| Formula | Symmetry | Case | Method | Result | lab value |
|---|---|---|---|---|---|
| In2SSe2 | C2/m | sheet, 1 layer | HSE06+D3(BJ) | theoretical min. direct gap 2.495 eV; direction-averaged hole mass mh (harmonic mean) 0.351 m₀ | - |
| clinopyroxene CaZnGe₂O₆ | C2/c, monoclinic | (001) face, 7.9 Å thick film | HSE06 | theoretical min. direct gap 4.502 eV | - |
| rhombohedral Cd₃Hg₂S₂Te₃ | R3m, rhombohedral | (112̄0) face, 4.4 Å thick film | HISS | theoretical min. direct gap 2.700 eV | - |
| tetragonal FrNa₂AsS₄ | I4̄2m, tetragonal | (100) face, 3.6 Å thick film | HSE06 | theoretical min. direct gap 3.026 eV | - |
| orthorhombic ordered BaS₀.₂Se₀.₈ | Immm, orthorhombic | (100) face, 4.6 Å thick film | HSE06 | theoretical min. direct gap 3.181 eV | - |
| rhombohedral Pb₄SSe₂Te | R3m, rhombohedral | (112̄0) face, 6.5 Å thick film | r2SCAN | theoretical min. direct gap 0.985 eV | - |
| orthorhombic lanthanum tin oxide (La₂SnO₅) | Pbam, orthorhombic | (100) face, 9.8 Å thick film | HSE06 | theoretical min. direct gap 3.734 eV | - |
| triclinic yttrium copper oxide (Y₃CuO₆) | P1̄, triclinic | (110) face, 8.6 Å thick film | HISS | theoretical min. direct gap 2.993 eV | - |
| orthorhombic calcium metaplumbate | - | (001) face, 11.3 Å thick film | r²SCAN+rVV10 | theoretical min. direct gap 1.047 eV | - |
| hexagonal tungsten(IV) telluride | P6̄m2, hexagonal | - | HISS+SOC | theoretical min. direct gap 1.018 eV | - |
| MgCdS2 | R3m | (11-20) surface, 10.2 Å film | HSE06 | theoretical min. direct gap 3.179 eV | - |
| orthorhombic BaLaNO | Pca2₁, orthorhombic | (100) face, 11.1 Å thick film | rVV10 | theoretical min. direct gap 0.470 eV | - |
| tetragonal magnesium zinc selenide (MgZn₂Se₃) | I4̄m2, tetragonal | (100) face, 4.0 Å thick film | HSE03 | theoretical min. direct gap 3.349 eV | - |
| Ca3W2N6 | I4/mmm | (101) surface, 3.8 Å film | LDA | theoretical min. direct gap 2.161 eV | - |
| monoclinic CsClF₂ | C2/m, monoclinic | (100) face, 12.5 Å thick film | TPSS | theoretical min. direct gap 4.049 eV | - |
| rhombohedral potassium azide | R3̄m, rhombohedral | (101̄0) face, 10.7 Å thick film | N12-SX | theoretical min. direct gap 2.565 eV | - |
| triclinic Sc₂GeTe₄ | P1̄, triclinic | (001) face, 12.8 Å thick film | r2SCAN | theoretical min. direct gap 0.788 eV | - |
| CaBiO3 | P21/c | (010) surface, 12.0 Å film | HSE06 | theoretical min. direct gap 3.311 eV | - |
| orthorhombic Cd₂ZnSeTe₂ | Cmc2₁, orthorhombic | - | r²SCAN+SOC | theoretical min. direct gap 1.086 eV | - |
| rhombohedral lead cadmium tin sulfide (Pb₂CdSn₂S₅) | R3̄m, rhombohedral | - | HSE06 | theoretical min. direct gap 0.660 eV | - |
| monoclinic barium silver antimonide (BaAg₃Sb₂) | C2/m, monoclinic | (110) face, 4.4 Å thick film | HSE06 | theoretical min. direct gap 0.322 eV | - |
| rhombohedral yttrium gold oxide (YAuO₂) | R3̄m, rhombohedral | (112̄0) face, 12.4 Å thick film | HSE06 | theoretical min. direct gap 3.530 eV | - |
| monoclinic SnGeSTe | Pm, monoclinic | 2D slab, 1 layer thick | r2SCAN | theoretical min. direct gap 1.031 eV | - |
| Mg3BN3 | P4/mmm | - | r2SCAN | theoretical min. direct gap 0.843 eV | - |
| h-boron nitride | P6₃/mmc, hexagonal | - | HSEsol | theoretical min. direct gap 5.869 eV | BN (hexagonal (layered), P63/mmc): smallest direct gap = 6.42 eV (film, 300 K, photocurrent excitation spectroscopy) |
| monoclinic ordered Ba₀.₂Sr₀.₈O | C2/m, monoclinic | (010) face, 3.7 Å thick film | HISS | theoretical min. direct gap 3.501 eV | - |
| hexagonal calcium gold antimonide (CaAuSb) | P6₃mc, hexagonal | (112̄0) face, 4.6 Å thick film | HSE06 | theoretical min. direct gap 0.700 eV | - |
| trigonal Hg₂Zn₂S₃Te | P3m1, trigonal | (112̄0) face, 10.1 Å thick film | HISS | theoretical min. direct gap 1.721 eV | - |
| orthorhombic bismuth indium selenide (BiInSe₃) | Pnma, orthorhombic | (010) face, 4.1 Å thick film | BLYP | theoretical min. direct gap 1.568 eV | - |
| orthorhombic silver aluminium oxide | Pna2₁, orthorhombic | (100) face, 10.7 Å thick film | HISS+SOC | theoretical min. direct gap 3.156 eV | - |
| orthorhombic LiCNS | Pnma, orthorhombic | (010) face, 3.6 Å thick film | HSE06 | theoretical min. direct gap 5.801 eV | - |
| CuInS2 | Pnma | (100) surface, 12.8 Å film | HSE06 | theoretical min. direct gap 1.808 eV | bulk CuInS2 (I-42d): band gap = 1.5 eV (optical absorption and thermoreflectance) |